DFT results

NiAs-type chromium(II) telluride, +2% uniaxial deformation along [11-20] | DFT (PBEsol) | volume: 21.1 Å³/atom; vs observed: unstrained CrTe (P63/mmc): volume 21.31 Å³/atom (diffraction)
tetragonal TiPbO2Te in I4mm, under 5 GPa pressure | r2SCAN meta-GGA | volume: 16.8 Å³/atom
hexagonal V3KGe2O9 in P63/mmc | PBE+U | volume: 14.3 Å³/atom
orthorhombic indium(III) arsenide in Immm | DFT (PBEsol) | volume: 23.1 Å³/atom; vs observed: InAs (F-43m): volume 27.79 Å³/atom (diffraction)